First-principles data

potassium tin antimonide KSnSb (P6_3mc) / HSE06 hybrid DFT / volume 37 Å³ per atom [measured: volume 35.89 Å³/atom (diffraction)]
titanium germanide Ti5Ge3 (P6_3/mcm) / r2SCAN meta-GGA / volume 16 Å³ per atom [measured: volume 16.06 Å³/atom (diffraction)]
Cs7Ag4 intermetallic (C2/m) / r2SCAN meta-GGA / volume 82 Å³ per atom
Nd2PdPtO5 (Pna21) / r2SCAN meta-GGA / volume 15 Å³ per atom
Li6Ag3Sn intermetallic (P4/mmm) / r2SCAN meta-GGA / volume 17 Å³ per atom
WO2 (tungsten(IV) oxide) (P6_3/mmc) / r²SCAN+U / volume 12 Å³ per atom [measured: WO2 (P21/c): volume 11.09 Å³/atom (diffraction)]
palladium beryllium boride Pd2Be3B (P6_3/mmc) / r2SCAN meta-GGA / volume 10 Å³ per atom
Zn3Sn2P4Te (I-4m2) / r²SCAN+rVV10 / volume 23 Å³ per atom